Simulation summary

beta-dichromium nitride (P-31m, trigonal) | RPA@r2SCAN | formation enthalpy -0.39 eV atom⁻¹ [experiment: formation enthalpy = -131.8 kJ/mol, or -0.4553 eV/atom (298.15 K)]
HgBeGe2As4 (I-4, tetragonal) | WC (remark: doubtful: it includes the strain energy of another functional's geometry) | formation enthalpy -0.04 eV atom⁻¹
SnZr3 (P63/mmc, hexagonal) | optB88-vdW (remark: doubtful: it includes the strain energy of another functional's geometry) | formation enthalpy -0.34 eV atom⁻¹
Ba2CPNBr2 (Cm, monoclinic) | PET-OMat-S (machine-learned potential) | formation enthalpy -1.34 eV atom⁻¹
HgGeBi2 (I-42d, tetragonal) | SevenNet-l3i5 (machine-learned potential) | formation enthalpy 0.17 eV atom⁻¹
Hf2SiGeO8 (P2/c), 2 + 2 superlattice | GGA-PBEsol | formation enthalpy -3.01 eV atom⁻¹
KCsCAs2 (Cm, monoclinic), 3 + 3 superlattice | DFT-LDA (remark: doubtful: it includes the strain energy of another functional's geometry) | formation enthalpy 0.11 eV atom⁻¹
CuZrSiP (P4/nmm, tetragonal) | PET-OMAD-S (machine-learned potential) | formation enthalpy -0.82 eV atom⁻¹
AlWNbTa (P4/mmm, tetragonal), 4 + 4 superlattice | r²SCAN | formation enthalpy -0.15 eV atom⁻¹
Sc3Ru2Co (Cmmm) | HSE (remark: doubtful: it includes the strain energy of another functional's geometry) | formation enthalpy -0.55 eV atom⁻¹
Ag2AsPSe2 (P21/m), 1 + 1 superlattice | r²SCAN | formation enthalpy -0.08 eV atom⁻¹
Sc3GeS2 (Immm, orthorhombic) | TM (remark: doubtful: it includes the strain energy of another functional's geometry) | formation enthalpy -1.66 eV atom⁻¹
MgCoPtIn (P4/mmm), 2 + 2 superlattice | r²SCAN | formation enthalpy -0.27 eV atom⁻¹
Pb2SrBaBr2 (R3m, rhombohedral), 1 + 1 superlattice | r²SCAN | formation enthalpy -1.54 eV atom⁻¹
Heusler Co2FeSi | r²SCAN | formation enthalpy -0.43 eV atom⁻¹ [experiment: formation enthalpy = -154 kJ/mol (powder, 298 K, high-temperature direct synthesis calorimetry)]
Sr2Ba2SeSTe2 (Pmm2, orthorhombic), 1 + 1 superlattice | MS1 (remark: doubtful: it includes the strain energy of another functional's geometry) | formation enthalpy -2.04 eV atom⁻¹